Calculated properties

crystal	symmetry	system	expt.	functional	remark	result
ferroelectric sodium nitrite	-	-	-	PBE+D3	the highest of several in any direction	Γ-point LO phonon wavenumber 1333 1/cm
double perovskite Cs2TlAgBr6	-	-	-	r2SCAN0	-	ΔE_f -1.27 eV per atom
FeTe2O5Br	P2_1/c, No. 14	-	-	B3LYP	-	calculated band gap 2.88 eV
B35 iron monogermanide	-	-	FeGe (B20, P213): saturation moment per atom = 0.5 μB (bulk, field-saturated helimagnet)	PBE+D3	in its own antiferromagnetic order	magnetic moment 0.00 μB/atom
rock salt magnesium monosulfide	-	-	zone-centre TO phonon = 251 cm⁻¹ (NaCl type)	BLYP	-	TO phonon frequency at Γ 190 1/cm
orthorhombic yttrium monoaluminate	-	-	YAlO3 (P63/mmc): volume = 12.34 Å³/atom (diffraction)	DFT (LDA)	-	volume 9.8 Å^3/atom
wurtzite magnesium telluride	P6_3mc, No. 186	-	a = 4.54, c = 7.395 Å	DFT-r2SCAN	-	lattice parameter a 4.578 Å; unit-cell edge length c 7.453 Å
cubic strontium difluoride	Fm-3m, No. 225	-	C44 = 31.8 GPa (single crystal)	AM05	-	C33 121 GPa; C44 31.1 GPa; C66 31.1 GPa
B2 YAu	-	-	-	rVV10	-	ΔE_f -0.88 eV per atom
HoMnO3	P63cm	-	-	r2SCAN0	-	C33 366 GPa; C44 114 GPa; C66 64.9 GPa
monoclinic lanthanum orthovanadate	-	at the r2SCAN geometry	-	LC-ωPBE	-	calculated minimum vertical gap between the valence and conduction bands 10.84 eV
chromium gallium carbide (Cr2GaC)	P6_3/mmc, No. 194	-	bulk modulus = 188 GPa (MAX phase)	vdW-DF3-opt2	-	K_0 180 GPa